DFT results

indium bismuthide (Pmmn) (-3% biaxial strain in the (001) plane, other dimensions held) was studied in r2SCAN+D4 (remark: doubtful), where its Fermi-surface average of vF equals 11.46 10⁵ m/s.

Within DFT-PBEsol, Hg4Zn4S5Se3 (Cm) (+2% uniaxial strain along [100]) is found to have a calculated minimum vertical band gap of 0.176 eV.

Within DFT (LDA), GaAl2N3 (C222) (+1% biaxial strain in the (100) plane) (remark: doubtful) is found to have an electron effective mass of 0.38 mₑ.

When Ni3Fe (Pm-3m) is measured, the volume is 11.14 Å³/atom (diffraction). Within PET-OMat-S (machine-learned potential), Ni3Fe (Pmmn) is found to have a mean atomic volume of 11.0 Å3/atom.

CuAlTi2O6 (R3) (-2% uniaxial strain along [1-100]) was studied in DFT-PBE (remark: without LO-TO splitting), where its highest phonon wavenumber at q = 0 (without LO–TO splitting) equals 700 cm⁻¹.

Within DFT-r2SCAN, KSrCO3F (P-6m2) (+4.5% uniaxial strain along [0001], other dimensions held) (remark: without LO-TO splitting) is found to have a highest phonon wavenumber at q = 0 (without LO–TO splitting) of 1439 cm⁻¹.

Experimentally, AgGaO2 (Pna21) has a band gap of 2.2 eV (powder). 2H-AgGaO2 (P63/mmc) was studied in HSE03, where its calculated minimum vertical band gap equals 2.957 eV.

Within DFT-PBEsol, CaAuAs (P6_3/mmc) (+2% biaxial strain in the (10-10) plane) is found to have a softest optical mode frequency at q = 0 (negative if unstable) of -29.10 cm⁻¹.

CdBi2 (P6/mmm) was studied in revTPSS, where its electronic density of states near the Fermi level (within about 0.2 eV) equals 0.601 states/eV per atom and its Fermi-surface average of vF equals 8.904 10⁵ m/s.

Within r2SCAN+rVV10, boron arsenide (P6_3/mmc) (-0.5% biaxial strain in the (0001) plane) is found to have an εzz (z normal to the (0001) plane) of -0.030 %.

Ba3HfTi2O9 (Cmm2) was studied in DFT-PBEsol, where its mean atomic volume equals 13.2 Å3/atom.

Within DFT-PBEsol, SnGe (F-43m) is found to have a mean atomic volume of 28.5 Å3/atom.

Al5P2As3 (R3m) was studied in GFN1-xTB (tight binding), where its softest optical mode frequency at q = 0 (negative if unstable) equals 41.06 cm⁻¹.

Within HSE03, Rb2CoSe2 (Ibam) (remark: not the ground state) is found to have a magnetization M of 0.60 μB/atom.

MnSb4 (C2/m) was studied in DFT-PBEsol, where its density equals 6.967 g/cm^3, its mean nearest-neighbour (NN) spacing equals 2.572 Å, its a equals 11.86 Å, its length of lattice vector b equals 4.059 Å, its c-axis lattice parameter equals 5.709 Å and its cell angle beta (conventional cell) equals 109.9 °.

Within DFT (LDA), Co3NiSi8 (R-3m) (at 20 GPa) is found to have an electronic density of states near the Fermi level (within about 0.4 eV) of 0.241 states/eV per atom.

Pt3Pd4NiSi8 (Pm) (at 6 GPa) was studied in DFT (LDA), where its mean atomic volume equals 13.8 Å3/atom.

In the lab, unstrained Ba3Al2Si2 (Immm) shows a volume of 29.86 Å³/atom (diffraction). Ba3Al2Si2 (Immm) (+3% biaxial strain in the (010) plane) was studied in DFT-PBEsol, where its mean atomic volume equals 31.5 Å3/atom.

GeSi3C3Sn (P3m1) was studied in PET-OMAD-S (machine-learned potential), where its enthalpy of formation equals 0.34 eV/atom.

Within PET-OMat-S (machine-learned potential), B2 ScCd (Pm-3m) is found to have a bulk modulus B0 of 65 GPa.

Within MACE-MPA-0+D3(BJ) (machine-learned potential), zinc metastannate (C2/m) (remark: without LO-TO splitting) is found to have a highest phonon wavenumber at q = 0 (without LO–TO splitting) of 646 cm⁻¹.

HfZrGe4Si2O16 (C2/m) (-2.25% biaxial strain in the (001) plane) was studied in DFT-PBEsol, where its elastic strain energy equals 11.84 meV atom⁻¹ and its half-trace of the in-plane stress tensor (compression negative) equals -8.383 GPa.

Within SCAN, SiGe (P-3m1) is found to have a mean atomic volume of 21.3 Å3/atom.

InAl2N3 (P3m1) was studied in MACE-MPA-0+D3(BJ) (machine-learned potential), where its mean atomic volume equals 12.0 Å3/atom.